crystal & space group & system & method & remark & result & experiment \\
\hline
L12 Fe$_{3}$Pd & - & - & DFT-PBEsol & - & cell volume per atom 12.4 Å³/atom & volume = 13.91 Å³/atom (diffraction) \\
Al$_{4}$P$_{3}$As & Amm2, orthorhombic & +1% biaxial strain in the (001) plane & GLLB-SC & - & computed E$_{gap}$ 2.50 eV & - \\
Ta$_{3}$Hf$_{2}$C$_{5}$ & R$\bar{3}$m, rhombohedral & -0.5% uniaxial strain along [1-100] & RPBE & - & density of states N(E) averaged over approximately E$_{F}$ ± 0.2 eV 0.256 states/eV per atom; E$_{strained}$ − E$_{unstrained}$ 0.489 meV per atom; tension-positive uniaxial stress -2.582 GPa & - \\
Rb4GeS4 & P-43m & - & SevenNet-0 (machine-learned potential) & - & G$_{H}$ 5.68 GPa; VRH Young's modulus 14.42 GPa; C11 19.21 GPa; C12 5.97 GPa; C44 5.13 GPa & - \\
CdSnO$_{2}$ & P4mm, tetragonal & - & CHGNet 0.3.0+D3(BJ) (machine-learned potential) & - & cell volume per atom 15.8 Å³/atom & - \\
GaIn$_{4}$P$_{3}$Sb$_{2}$ & Cm, monoclinic & - & DFT-PBEsol & - & lowest optical-branch frequency at the BZ center (negative for an imaginary mode) 28.29 cm^-1 & - \\
In3GaTe2Se2 & P3m1 & +1.6% uniaxial strain along [11-20] & SevenNet-l3i5+D3(BJ) (machine-learned potential) & - & E$_{strained}$ − E$_{unstrained}$ 0.778 meV per atom; tension-positive uniaxial stress 0.496 GPa & - \\
Al$_{2}$CuO$_{2}$S$_{2}$ & Imma, orthorhombic & +1.5% uniaxial strain along [010], other dimensions held & DFT-PBEsol & - & average nearest-neighbor distance ⟨d$_{NN}$⟩ 2.027 Å; shortest bond length from Al to its first coordination sphere 1.894 Å; longest Al–neighbour distance in the first coordination sphere 1.955 Å & - \\
Al$_{2}$ScLuO$_{6}$ & R3, rhombohedral & - & MACE-MPA-0+D3(BJ) (machine-learned potential) & without LO-TO splitting & ω$_{max}$(Γ) 737 cm^-1 & - \\
Ni$_{9}$PtMn$_{2}$ & P4/mmm, tetragonal & - & PET-OMat-S (machine-learned potential) & - & cell volume per atom 11.6 Å³/atom & - \\
Mn3AuZn4 & Cmmm & - & DFT-PBEsol & - & magnetization M 1.10 μB per atom & - \\
SnHf$_{3}$O$_{8}$ & P$\bar{4}$3m, cubic & - & DFT-PBEsol & - & cell volume per atom 11.0 Å³/atom & - \\
MoVC$_{2}$ & R$\bar{3}$m, rhombohedral & - & DFT-PBEsol & - & cell volume per atom 9.5 Å³/atom & - \\
chalcopyrite CuGaS2 & I-42d & - & DFT-PBEsol & - & cell volume per atom 18.6 Å³/atom & volume = 18.72 Å³/atom (diffraction) \\
Zn$_{2}$HgCdTe$_{4}$ & R3m, rhombohedral & +0.75% biaxial strain in the (0001) plane & DFT-PBEsol & - & computed E$_{g}$^dir 0.210 eV & - \\
cobalt aluminide (CoAl) & R$\bar{3}$m, rhombohedral & +1% biaxial strain in the (0001) plane, other dimensions held & r²SCAN+rVV10 & - & density of states N(E) averaged over approximately E$_{F}$ ± 0.2 eV 0.623 states/eV per atom; average band velocity magnitude at E$_{F}$ 3.543 10⁵ m/s; spin polarization ratio near the Fermi energy -48.96 %; maximum atom-resolved spin moment 1.802 μB & - \\
ZrPbCSe & R3m, rhombohedral & - & DFT (LDA) & doubtful & density of states N(E) averaged over approximately E$_{F}$ ± 0.2 eV 0.281 states/eV per atom & - \\
B1 zirconium nitride & - & +1.5% biaxial strain in the (001) plane, other dimensions held & PET-MAD-S 1.6 (machine-learned potential) & - & lowest optical-branch frequency at the BZ center (negative for an imaginary mode) 435.9 cm^-1 & - \\
MoTiC & P3m1, trigonal & - & optB88-vdW & - & density of states N(E) averaged over approximately E$_{F}$ ± 0.2 eV 0.636 states/eV per atom; average band velocity magnitude at E$_{F}$ 2.074 10⁵ m/s & - \\
strontium orthoplumbate (Sr$_{2}$PbO$_{4}$) & I4/mmm, tetragonal & at 4 GPa & DFT-PBE & doubtful & cell volume per atom 16.1 Å³/atom & Sr2PbO4 (Pbam) at ambient pressure: volume = 15.47 Å³/atom (diffraction) \\
Mg2SSe & P-4m2 & - & DFT-PBE & - & C33 62.32 GPa; C44 26.06 GPa; ν (Hill average) 0.341; polycrystalline longitudinal sound velocity 5.280 km s⁻¹; aggregate shear-wave velocity V$_{S}$ 2.592 km s⁻¹; Θ$_{D}$ (elastic) 296.8 K & - \\
Al$_{2}$GaInP$_{4}$ & R3m, rhombohedral & -1% biaxial strain in the (0001) plane & DFT-PBEsol & - & computed E$_{g}$^dir 1.347 eV & - \\
zirconium diselenide (ZrSe$_{2}$) & - & freestanding sheet, -1.2% uniaxial strain along a shortest lattice vector & GLLB-SC & - & computed E$_{g}$^dir 1.746 eV & - \\
rock-salt SnP & Fm-3m & - & DFT (LDA) & - & density of states N(E) averaged over approximately E$_{F}$ ± 0.2 eV 0.310 states/eV per atom; average band velocity magnitude at E$_{F}$ 14.27 10⁵ m/s; E − E(P$\bar{3}$m1) -68.83 meV per atom & - \\